Computed values

At the r²SCAN+SOC level, the Ti-W-Pt-Al compound TiWPtAl3 in Amm2 (uniaxial [010] strain of -2%) shows a calculated bandgap of 0.00 eV.
According to r2SCAN meta-GGA, SnHgCuNaSe4 in I-4 has a calculated bandgap of 0.24 eV.
According to GGA-PBEsol, ordered AgIn0.5Ga0.5Se0.5Te1.5 in P1 (at a pressure of 6 GPa) has a calculated bandgap of 0.38 eV.
At the r2SCAN meta-GGA level, ordered In0.25Al0.75Sb in P3m1 (biaxially strained by +3% in the (11-20) plane) shows a calculated bandgap of 0.65 eV.
According to HSE06 hybrid DFT, Li3PS4 in I-42m has a calculated bandgap of 4.03 eV.
According to B1WC, HfOS in P4/nmm has a calculated bandgap of 1.98 eV.
According to sX-LDA, ordered Sn0.125Si0.875 in R3 has a calculated bandgap of 0.00 eV.
According to HSE06 hybrid DFT, Na2AgCl3 (sodium silver chloride) in I4/mmm has a calculated bandgap of 3.48 eV.
According to DD-RSH-CAM, delafossite AlCuO2 in R-3m (+1.6% strain along [11-20], no Poisson relaxation) has a calculated bandgap of 4.37 eV.
According to HSE06 hybrid DFT, LaCuSb2 (lanthanum copper antimonide) in P4/nmm has a calculated bandgap of 0.00 eV. In the lab, it shows a band gap of 0 eV (a metal, no gap).
According to r²SCANh+SOC, Ruddlesden-Popper Ba2SnO4 in I4/mmm (+2% uniaxial strain along [110]) has a calculated bandgap of 4.19 eV.
At the optB86b-vdW level, the Ta-Cu compound Ta2Cu in I4/mcm shows a calculated bandgap of 0.00 eV.